DFT results

## Cu3Sn (P6_3/mmc)
r²SCAN results
volume: 14.1 Å³/atom
lab value: Cu3Sn (Cmcm): volume = 14.29 Å³/atom (293 K, diffraction)

## CoPdNi4 (Cmmm)
HSE06 results
remark: doubtful: the cell isn't fully relaxed
volume: 12.4 Å³/atom

## La2Pd2Au3 (C2/m)
r²SCAN+SOC results
volume: 21.6 Å³/atom

## Ag2SiSe3 (Cm)
PBEsol results
volume: 24.0 Å³/atom

## AuAlS2 (C2/c)
HSE06 results
volume: 19.0 Å³/atom

## CaMnF6 (C2/m)
HSE06 results
volume: 16.0 Å³/atom

## In3AlSb4 (C2/m)
r²SCAN results
volume: 27.0 Å³/atom

## Zr2TiCo2Si3 (Cmc21)
HSE12s results
volume: 14.6 Å³/atom